First-principles data

GGA-PBEsol run on wurtzite InP (P63mc, #186), uniaxially strained by -0.8% along [11-20] finished: volume per atom = 25.3 Å³ per atom; vs measured: unstrained InP (F-43m): volume = 25.27 Å³/atom (diffraction)
HSE run on orthorhombic LaSeCl (Pnma, #62), in the LaTeCl lattice finished: computed lowest direct bandgap = 2.527 eV
SevenNet-0 (machine-learned potential) run on CsKO2Cl (Cm), on the lattice of CsRbO2Cl (remark: without LO-TO splitting) finished: maximum zone-center phonon frequency (no LO-TO splitting) = 1096 cm-1
r2SCAN+D4 run on triclinic BaSrB2Se5 (P1, #1) (remark: doubtful: it includes the strain energy of another functional's geometry) finished: E_f = -1.10 eV per atom
vdW-DF-cx run on rhombohedral AgYTe2 (R3m, #160) finished: volume per atom = 33.3 Å³ per atom
GGA-PBEsol run on CsRbMg3SiAs4 (P2) finished: effective mass of electrons = 0.21 m_e
HSE run on monoclinic Sr2CrNbO6 (C2/m, #12), under uniaxial strain of +3% in the [010] direction, other dimensions fixed (remark: not the ground state) finished: lowest zone-centre optic mode frequency (negative when imaginary) = -36.87 cm-1
HSE run on monoclinic Li5VO5 (C2/m, #12) finished: E_f = -2.17 eV per atom
M06-2X run on monoclinic ordered LiIn0.5Al0.5SSe (C2, #5) finished: computed lowest direct bandgap = 5.864 eV
DD-PBE0 run on high-pressure hexagonal Li2CO3 finished: computed lowest direct bandgap = 8.416 eV; vs measured: Li2CO3 (C2/c): optical gap = 7.5 eV (roughly, between 7.1 and 7.6 eV by the onset's assumed shape, at 295 K, by reflection electron energy loss spectroscopy)
r²SCAN run on ScNbO4 (F-43m) finished: static εr = 4.6
r²SCAN run on Mg3Zn3SeTe5 (P3m1) finished: lowest zone-centre optic mode frequency (negative when imaginary) = 22.99 cm-1, κl,avg (300 K) = 4.412 W/mK, κph(300 K) perpendicular to the c axis = 4.847 W/mK, isotropic average of the lattice thermal conductivity tensor at room temperature in the absence of isotopic disorder = 4.521 W/mK
DFT-LDA run on trigonal ordered Ga0.5Al0.5Te0.5S0.5 (P3m1, #156) (remark: without LO-TO splitting) finished: maximum zone-center phonon frequency (no LO-TO splitting) = 402 cm-1
r2SCANh+SOC run on pyrite-type CdO2, -2.4% (110) biaxial strain finished: computed band gap = 2.81 eV
HSE run on Zr6RuIn2 (P-62m) finished: E_f = -0.37 eV per atom
HSE run on tetragonal CuMnAs (P4/nmm, #129), -3% (001) biaxial strain (remark: not the ground state; doubtful: it relaxed to a cell whose proportions differ from the given one's by over 8%) finished: computed band gap = 0.00 eV